DFT results

In the lab, BaSnO3 (Pm-3m) shows a band gap of 2.97 eV (cubic perovskite, single crystal, 300 K, STEM-EELS).
Q: What does PBE+D3(BJ) give for cubic BaSnO₃ (remark: doubtful: the gap is so narrow that the bands may be crossed or inverted)?
A: The calculated band gap Eg is 0.12 eV.

Q: What does PBE give for W₂TiMoSi₈ (P1̄, no. 2)?
A: The calculated band gap Eg is 0.00 eV.

Task: estimate the HSE06@PBE result for CdBiS₂Cl(001) (Pnma, no. 62) (d_slab = 12.5 Å).
Answer: calculated band gap Eg 1.89 eV

Task: estimate the PBE0 result for TiSiN₂O (Cm, no. 8).
Answer: calculated band gap Eg 4.14 eV

Q: What does optB88-vdW give for the (11-20) surface of NbS (P-6m2) (4.9 Å film)?
A: The calculated band gap Eg is 0.00 eV.

As measured, Si0.5Ge0.5 (alloy, amorphous) has an optical gap of 1.43 eV (film, hydrogenated a-Si,Ge:H, about 50 at.% Ge, magnetron sputtered, Tauc plot).
Task: estimate the HSE06 result for ordered Si₀.₅Ge₀.₅(112̄0) (P3̄m1, no. 164) (H-capped slab of thickness 5.9 Å).
Answer: calculated band gap Eg 2.64 eV

Q: What does r²SCAN+D3(BJ)-ATM give for Sc₃In₅BAl₃N₁₂ (P31m, no. 157)?
A: The calculated band gap Eg is 1.39 eV.

Task: estimate the PBE0@PBE result for a sheet of BiSbTe3 (R3m) (1 layer).
Answer: calculated band gap Eg 1.77 eV

Task: estimate the r²SCAN+rVV10 result for PtNiGe₂(100) (Pmn2₁, no. 31) (d_slab = 7.2 Å).
Answer: calculated band gap Eg 0.00 eV

Q: What does PBEsol give for ordered AlP₀.₅Sb₀.₅ (R3m, no. 160)?
A: The calculated band gap Eg is 0.36 eV.

Experiment gives bulk CuAu3 (ordered L1_2, Pm-3m) a band gap of 0 eV (metallic, no gap).
Q: What does PBEsol give for L12-ordered CuAu₃(111) (d_slab = 4.6 Å)?
A: The calculated band gap Eg is 0.00 eV.

Measurements on bulk RuSi (P213) find a band gap of 0.26 eV (electrical transport).
Task: estimate the PBEsol result for B2 RuSi(110) (d_slab = 8.3 Å).
Answer: calculated band gap Eg 0.00 eV

Q: What does HSE06 give for ordered WSe₁.₅S₀.₅ (Cm, no. 8)?
A: The calculated band gap Eg is 1.36 eV.

Task: estimate the GW (G0W0@PBE) result for ZrGeO₄ (P2₁/c, no. 14).
Answer: calculated band gap Eg 4.55 eV

Task: estimate the B3LYP result for YScTa₂O₈ (P2, no. 3).
Answer: calculated band gap Eg 6.08 eV

In experiments on ZnTe (P63mc), the band gap is 2.3 eV (nanostructure, micro-photoluminescence of single nanowires at room temperature).
Q: What does HSE06@PBE give for hexagonal ZnTe (P6₃mc, no. 186)?
A: The calculated band gap Eg is 2.25 eV.

Q: What does r²SCAN give for TiNbCu₄(110) (Amm2, no. 38) (d_slab = 7.7 Å)?
A: The calculated band gap Eg is 0.00 eV.

Task: estimate the PBEsol result for Hf₂Pd(110) (I4/mmm, no. 139) (d_slab = 11.5 Å).
Answer: calculated band gap Eg 0.00 eV

Task: estimate the rev-vdW-DF2 result for an atomically thin sheet of NbBiCl (P3m1, no. 156) (2-layer-thick film).
Answer: calculated band gap Eg 0.00 eV

When Ga2O3 (R-3c) is measured, the band gap is 5.1 eV (α, corundum).
Task: estimate the PBE result for α-Ga2O3 (R-3c).
Answer: calculated band gap Eg 2.68 eV

Task: estimate the PBE0@PBE result for an atomically thin sheet of ordered W₀.₅Mo₀.₅Te₂ (Cm, no. 8) (1 monolayer).
Answer: calculated band gap Eg 2.28 eV

Task: estimate the PBEsol result for Cu₂CdSnTe₂S₂ (Fmm2, no. 42).
Answer: calculated band gap Eg 0.00 eV

In the lab, bulk SrAlSi (phase not stated) shows a band gap of 0 eV (a metal, no gap).
Q: What does r²SCAN give for SrAlSi(112̄0) (P6̄m2, no. 187) (d_slab = 10.6 Å)?
A: The calculated band gap Eg is 0.00 eV.

Experimentally, bulk In0.8Ga0.2Sb (alloy, F-43m) has a band gap of 0.23 eV (polycrystal, 300 K, electrical and optical).
Task: estimate the PBEsol result for ordered In₀.₈Ga₀.₂Sb(112̄0) (R3m, no. 160) (d_slab = 9.1 Å).
Answer: calculated band gap Eg 0.67 eV

As measured, bulk CuBr (cubic, F-43m) has a band gap of 2.94 eV (300 K, direct).
Task: estimate the HSE06 result for zinc-blende CuBr(110) (d_slab = 8.1 Å).
Answer: calculated band gap Eg 2.89 eV

Q: What does RPBE+D3 give for In₂Ga₂AlSb₃As₂ (Cm, no. 8)?
A: The calculated band gap Eg is 0.00 eV.

Q: What does PBEsol+D3 give for an atomically thin sheet of PbSnI₄ (P2/m, no. 10) (2-layer-thick film)?
A: The calculated band gap Eg is 2.02 eV.

Task: estimate the r²SCAN result for the (100) surface of ZrCuSiAs (P4/nmm) (5.5 Å film).
Answer: calculated band gap Eg 0.00 eV

Task: estimate the PBEsol result for Ge₂SiN₄ (R3m, no. 160).
Answer: calculated band gap Eg 1.91 eV

Task: estimate the HSE06@PBE result for AlNbN2Br2 (Pm).
Answer: calculated band gap Eg 2.31 eV

Q: What does PBE0 give for YScAl₂O₆ (R3, no. 146)?
A: The calculated band gap Eg is 7.14 eV.

Task: estimate the HSE06@PBE result for a sheet of GeBiSbTeSe3.
Answer: calculated band gap Eg 1.37 eV